{"compound": "B6 P1 Sb5", "space_group": "P3m1", "method": "DFT (LDA)", "V/N [A^3/atom]": 16.6}
{"compound": "O6 Pb2 Ta1 Ti1", "space_group": "Fm-3m", "method": "SevenNet-0 (machine-learned potential)", "V/N [A^3/atom]": 13.2}
{"compound": "Al2 Eu1 Si2", "space_group": "P-3m1", "experiment": "volume 21.98 Å³/atom (293 K, diffraction)", "method": "PET-OMat-S (machine-learned potential)", "V/N [A^3/atom]": 21.5}
{"compound": "Ti2Ga", "space_group": "P63/mmc", "system": "at 7.5 GPa", "experiment": "Ti2Ga (P63/mmc) at ambient pressure: volume 16.15 Å³/atom (diffraction)", "method": "DFT (r2SCAN)", "V/N [A^3/atom]": 15.1}
{"compound": "CuAsF4", "space_group": "Cmmm", "system": "at 6 GPa", "method": "DFT-PBEsol", "V/N [A^3/atom]": 12.4}
{"compound": "CsRbPb2I6", "space_group": "P4/mmm", "method": "DFT-PBEsol", "V/N [A^3/atom]": 49.0}
{"compound": "Ge1 Si11", "space_group": "P-4m2", "system": "under biaxial strain of +2.4% in the (001) plane", "method": "DFT (r2SCAN)", "V/N [A^3/atom]": 20.9}
{"compound": "Ge1 Sn1", "space_group": "P3m1", "system": "under biaxial strain of -1.2% in the (0001) plane", "method": "GFN1-xTB (tight binding)", "V/N [A^3/atom]": 28.2}
{"compound": "2H-tungsten diselenide", "system": "under biaxial strain of +1.2% in the (0001) plane", "experiment": "unstrained WSe2 (P63/mmc): volume 20.26 Å³/atom (diffraction)", "method": "r2SCAN+rVV10", "V/N [A^3/atom]": 21.1}
{"compound": "MnSe", "space_group": "Pmc21", "experiment": "MnSe (P63mc): volume 24.70 Å³/atom (diffraction)", "method": "PET-OMat-S+D3(BJ) (machine-learned potential)", "remark": "doubtful", "V/N [A^3/atom]": 24.9}
{"compound": "C3 N1 Ti4", "space_group": "R-3m", "method": "CHGNet 0.3.0 (machine-learned potential)", "V/N [A^3/atom]": 10.0}
{"compound": "platinum (Pt)", "experiment": "volume 15.09 Å³/atom (diffraction)", "method": "MS2", "V/N [A^3/atom]": 14.9}